Calculated properties

Calculations on cubic RuNbLiSi (F-43m) with r²SCAN (remark: without LO-TO splitting) yield a top optical phonon of 474 cm⁻¹.
With PET-OMat-S (machine-learned potential), we obtain for orthorhombic PtFe3 (Immm) (remark: without LO-TO splitting) a top optical phonon of 266 cm⁻¹.
With PBEsol, we obtain for tetragonal ZnMg2S2Se (I4mm) (remark: without LO-TO splitting) a top optical phonon of 305 cm⁻¹.
Calculations on Mg4ZnS4Se (P1) with PET-OMat-S (machine-learned potential) (remark: without LO-TO splitting) yield a top optical phonon of 331 cm⁻¹.
Calculations on tetragonal Al5Fe3 (P4/mmm) with r²SCAN (remark: without LO-TO splitting) yield a top optical phonon of 452 cm⁻¹.
Calculations on orthorhombic Pb5SSe4 (Immm) with SevenNet-0 (machine-learned potential) (remark: without LO-TO splitting) yield a top optical phonon of 175 cm⁻¹.
Calculations on trigonal Ag2Mg2Sr3Sb4 (P-3m1) with PBEsol (remark: without LO-TO splitting) yield a top optical phonon of 245 cm⁻¹.
Calculations on rhombohedral Ga4Rh2Sc (R-3m) with PBEsol (remark: without LO-TO splitting) yield a top optical phonon of 281 cm⁻¹.
With PET-OMat-S (machine-learned potential), we obtain for Zr2PtSiGe (I4/m) (remark: without LO-TO splitting) a top optical phonon of 384 cm⁻¹.
Calculations on cubic TlRhFeHf (F-43m) with PBEsol (remark: without LO-TO splitting) yield a top optical phonon of 199 cm⁻¹.
With WC, we obtain for cubic CaTiS3 (calcium titanium sulfide) (Pm-3m) (remark: without LO-TO splitting) a top optical phonon of 378 cm⁻¹.
Calculations on tetragonal CuNb5 (P4/mmm) with PBEsol (remark: without LO-TO splitting) yield a top optical phonon of 230 cm⁻¹.
Calculations on K2VI5Br (I4mm) with SevenNet-0 (machine-learned potential) (remark: doubtful: it relaxed to a cell whose proportions differ from the given one's by over 8%; without LO-TO splitting) yield a top optical phonon of 225 cm⁻¹.
With HISS, we obtain for hexagonal CuNiSr2P2 (P-6m2) (remark: without LO-TO splitting) a top optical phonon of 288 cm⁻¹.
Calculations on polar orthorhombic zirconium(IV) oxide with PBEsol (remark: without LO-TO splitting) yield a top optical phonon of 712 cm⁻¹. Experimentally, ZrO2 (monoclinic, P21/c) has a highest zone-centre phonon of 757 cm⁻¹ (highest Raman-active mode, Raman spectroscopy).
Calculations on InPb2 (I4/mmm) with LDA (remark: without LO-TO splitting) yield a top optical phonon of 90 cm⁻¹.
Calculations on trigonal SnHf4S8Te2 (P3m1) with r2SCAN+rVV10 (remark: without LO-TO splitting) yield a top optical phonon of 325 cm⁻¹.
With PBEsol, we obtain for orthorhombic GaIn3N3Sb (Amm2) (remark: without LO-TO splitting) a top optical phonon of 529 cm⁻¹.
With PBEsol, we obtain for cubic GaHf4S8 (F-43m) (remark: without LO-TO splitting) a top optical phonon of 353 cm⁻¹.
With vdW-DF, we obtain for tetragonal CS2 (carbon bisulfide) (P42/mnm) (+0.75% (001) biaxial strain) (remark: without LO-TO splitting) a top optical phonon of 1484 cm⁻¹. As measured, unstrained CS2 (Cmce) has a highest zone-centre phonon of 1530 cm⁻¹ (ATR infrared).
With MACE-MPA-0 (machine-learned potential), we obtain for IrNiCu3Al5 (P4mm) (remark: without LO-TO splitting) a top optical phonon of 353 cm⁻¹.
With LDA, we obtain for BaFeRhO6 (P312) (remark: without LO-TO splitting) a top optical phonon of 681 cm⁻¹.
With PET-MAD-S 1.6 (machine-learned potential), we obtain for monoclinic AlWS4 (C2/m) (remark: without LO-TO splitting) a top optical phonon of 447 cm⁻¹.
Calculations on tetragonal ZnIr3Nb2 (P4/mmm) with MACE-MPA-0 (machine-learned potential) (remark: without LO-TO splitting) yield a top optical phonon of 206 cm⁻¹.